Ca2 O3 Zn1 (Immm); PBEsol; hole effective mass mh* harmonically averaged over directions: 1.784 m0; isotropic shear modulus μ (Hill approximation): 54.59 GPa; isotropic Young's modulus in the Voigt–Reuss–Hill (VRH) scheme: 141.4 GPa; Poisson's ratio (Voigt–Reuss–Hill average): 0.295; longitudinal wave speed cL in a polycrystal: 6.661 km s⁻¹
ZnAlSiN3 (P21); G0W0+BSE; index of refraction n at a wavelength of 589 nm accounting for electron-hole attraction: 2.142
Mo3 W1 (Immm), with the lattice vectors of TiMo₃; mBEEF; density of electronic states g(E) within roughly 0.2 eV on either side of the Fermi level: 0.525 states/eV per atom; mean magnitude of the group velocity on the Fermi surface: 7.507 10⁵ m/s
ZrTiW4Mo6 (C2/m); optPBE-vdW; mean atomic volume: 16.4 Å³/atom
Al1 Cu2 Ni2 (I4/mmm); LDA; density of electronic states g(E) within roughly 0.2 eV on either side of the Fermi level: 0.428 states/eV per atom
NaCuF2 (R-3m); SevenNet-l3i5 (machine-learned potential); C44: 7.46 GPa; Poisson's ratio (Voigt–Reuss–Hill average): 0.372; longitudinal wave speed cL in a polycrystal: 3.841 km s⁻¹; aggregate shear-wave velocity VS: 1.734 km s⁻¹; elastic-constant Debye temperature TD: 239.8 K
As5 Ga6 In1 Sb2 (Imm2), +2% (001) biaxial strain; rVV10; computed VBM–CBM gap: 0.00 eV
I1 Li4 N1 (P4/nmm); PBEsol+D3(BJ) (remark: doubtful: the gap is so narrow that the bands may be crossed or inverted); computed VBM–CBM gap: 0.10 eV
CsRbSeF6 (P3m1); HSE06; bulk modulus B0: 20 GPa
Co2 Ir1 Si3 (P4/mmm); PBEsol (remark: doubtful); length of lattice vector c: 8.630 Å
NbMoPd (P4/nmm), -2% biaxial strain in the (001) plane; r2SCAN; lowest optical-branch frequency at the BZ center (negative for an imaginary mode): 106.2 cm-1
Ca1 La1 Ru2 Sn2 (P4mm); HSE06; density of electronic states g(E) within roughly 0.2 eV on either side of the Fermi level: 0.436 states/eV per atom; isotropic shear modulus μ (Hill approximation): 37.80 GPa; isotropic Young's modulus in the Voigt–Reuss–Hill (VRH) scheme: 96.23 GPa; C11: 156.0 GPa; C12: 58.59 GPa; C13: 32.14 GPa
beta-NaFeO2-type magnesium silicon nitride; rMS-RPBEl; mean atomic volume: 10.9 Å³/atom
Be1 S2 Zn1 (P-4m2); WC; hole effective mass mh* harmonically averaged over directions: 0.432 m0
ZrTiPbN2 (Cmcm), on the lattice of ZrTiPbO2; r2SCAN (remark: without LO-TO splitting); highest-frequency Γ mode without LO–TO splitting: 842 cm-1
Cd2 Hg4 S1 Te5 (P3m1), uniaxially strained by +1.5% along [1-100]; LDA; computed VBM–CBM gap: 0.00 eV
S5 Se1 Sn3 (R3), uniaxial ε_[11-20] = -2.25%, ε⊥ = 0; GW (G0W0 from r2SCAN); computed minimum direct energy gap: 2.372 eV
CdPb2SeTe2 (I-4m2); LDA (remark: doubtful); hole effective mass mh* harmonically averaged over directions: 0.617 m0
I4 Na2 Pb1 (Cmmm), +1.2% (001) biaxial strain; PBEsol; lowest optical-branch frequency at the BZ center (negative for an imaginary mode): 30.45 cm-1; direction-averaged optical dielectric constant: 4.338; long-wavelength index of refraction (isotropic average): 2.083
Al1 B3 Sb4 (R3m); SCAN+rVV10; density of electronic states g(E) within roughly 0.2 eV on either side of the Fermi level: 0.100 states/eV per atom
Pt2 Ru1 V1 (P4/mmm); MS0; total magnetic moment per atom: 0.16 μ_B/atom
chalcopyrite beryllium silicon nitride (I-42d); PBEsol; mean atomic volume: 8.3 Å³/atom; vs expt.: BeSiN2 (Pna21): volume = 8.36 Å³/atom (diffraction)
ZrCoNiSi2 (I-4m2), +2% uniaxial strain along [001]; HISS; total magnetic moment per atom: 0.33 μ_B/atom
As1 N1 Sr6 (C2/m); r2SCAN; mass density: 3.188 g cm⁻³; average nearest-neighbour interatomic distance: 2.715 Å; a-axis length: 7.369 Å; b-axis length: 12.97 Å; length of lattice vector c: 7.019 Å; lattice parameter β (conventional cell): 107.3 deg